DFT results

CoCuRbTe2 (I-4m2, tetragonal), lattice fixed to that of RbCuMnTe2 / DFT-PBEsol / mean density of states in a window of roughly ±0.2 eV centred on EF 0.930 states/eV per atom / spin polarisation of the electronic states near the Fermi level -51.11 % / maximum atom-resolved spin moment 1.648 μB
AuSrAs (P63/mmc, hexagonal), lattice fixed to that of SrAuP / DFT-r2SCAN / calculated band-gap energy 0.00 eV
VRh (P4/mmm), at 12 GPa / rMS-RPBEl / cell volume per atom 12.9 Å³/atom [experiment: VRh (P4/mmm) at ambient pressure: volume = 13.58 Å³/atom (diffraction)]
AlWO4 (Cmmm, orthorhombic), +1.5% biaxial strain parallel to (001) / DFT-r2SCAN / mean density of states in a window of roughly ±0.2 eV centred on EF 0.169 states/eV per atom / total energy per atom referenced to zero strain 7.314 meV per atom / average of the two in-plane principal stresses (tension taken as positive) 7.701 GPa
Bi2Ba2S7 (Imma, orthorhombic) / DFT-PBEsol / cell volume per atom 27.9 Å³/atom
In6S2Te7 (C2/m, monoclinic) / DFT-HSE06 / calculated band-gap energy 0.00 eV
beta1-ThK2F6 / DFT-HSE06 / calculated minimum direct energy gap 9.115 eV
Mn3Fe3Co2Pt2 (P4mm) / PET-OMat-S (machine-learned potential) / isotropic shear modulus μ (Hill approximation) 60.86 GPa / isotropic Young's modulus in the Voigt–Reuss–Hill (VRH) scheme 163.7 GPa / elastic modulus C11 216.2 GPa / elastic modulus C12 132.2 GPa / elastic modulus C13 169.6 GPa / elastic modulus C33 222.1 GPa